Simulation summary

| formula | space group | system | experiment | method | remark | result |
|---|---|---|---|---|---|---|
| trigonal TiZrHfN3 | P3m1 | - | - | DFT-r2SCAN | - | density of states within about 0.2 eV of the Fermi level 0.327 states/eV per atom |
| orthorhombic VCoBa2O6 | Pmm2 | - | - | DFT-PBE | - | density of states within about 0.2 eV of the Fermi level 0.270 states/eV per atom; spin polarisation near the Fermi level -55.94 %; largest spin moment on one atom 2.314 μB |
| cubic IrSrBa2O6 | Fm-3m | - | - | DFT-PBE | not the ground state | density of states within about 0.2 eV of the Fermi level 0.279 states/eV per atom; spin polarisation near the Fermi level 28.21 %; largest spin moment on one atom 1.418 μB |
| tetragonal Ni2Pt3Co2Ru | P4mm | - | - | WC | - | density of states within about 0.2 eV of the Fermi level 1.218 states/eV per atom; spin polarisation near the Fermi level -36.78 %; largest spin moment on one atom 1.839 μB |
| tetragonal AlAgO2 | P4/mmm | - | - | r2SCAN+D3(BJ) | doubtful | density of states within about 0.2 eV of the Fermi level 0.076 states/eV per atom |
| NiAl7 | C2/m | - | - | DFT-PBE | doubtful: the k-mesh, or the interpolation on it, may be too coarse | density of states within about 0.2 eV of the Fermi level 0.405 states/eV per atom |
| L12 Ni3Ge | Pm-3m | keeping the Ni3Si lattice | - | MS2 | doubtful | density of states within about 0.2 eV of the Fermi level 0.487 states/eV per atom; spin polarisation near the Fermi level -40.28 % |
| trigonal AlCuAg2 | P3m1 | P = 2.5 GPa | - | DFT-r2SCAN | - | density of states within about 0.2 eV of the Fermi level 0.196 states/eV per atom; mean Fermi velocity 10.41 10⁵ m/s |
| tetragonal RuSrO3 | I4/mcm | +1.6% equibiaxial strain in (001) | unstrained RuSrO3 (Pnma): ordered moment = 1.4 μB (for Ru, neutron powder diffraction) | DFT (LDA) | - | density of states within about 0.2 eV of the Fermi level 0.791 states/eV per atom; spin polarisation near the Fermi level -15.38 %; largest spin moment on one atom 0.662 μB |
| Pd2Ni2GeSi3 | Pm | - | - | DFT-PBEsol | - | density of states within about 0.2 eV of the Fermi level 0.283 states/eV per atom |
| hexagonal Li6CS | P-6m2 | (0001) biaxial strain, ε_∥ = +3%, ε_⊥ = 0 | - | AM05 | - | density of states within about 0.2 eV of the Fermi level 0.101 states/eV per atom; energy relative to the unstrained cell 7.266 meV/atom; mean in-plane stress, positive in tension 2.998 GPa |
| tetragonal Al2ZnO4 | I4/mmm | - | - | DFT-PBEsol | - | density of states within about 0.2 eV of the Fermi level 0.089 states/eV per atom |
| Nb2Se5 | I4/mmm | at 4 GPa | - | DFT-PBE | - | density of states within about 0.2 eV of the Fermi level 0.478 states/eV per atom |
| trigonal Rh2Ir | P-3m1 | - | - | DFT-PBE | - | density of states within about 0.2 eV of the Fermi level 1.233 states/eV per atom |
| orthorhombic NiPtFeMn | Pmmm | - | - | TPSS | - | density of states within about 0.2 eV of the Fermi level 1.025 states/eV per atom; spin polarisation near the Fermi level -49.63 %; largest spin moment on one atom 3.383 μB |
| trigonal ZnCoOSe | P3m1 | - | - | PBE+U | - | density of states within about 0.2 eV of the Fermi level 0.178 states/eV per atom; mean Fermi velocity 2.019 10⁵ m/s; spin polarisation near the Fermi level -44.09 %; largest spin moment on one atom 2.576 μB |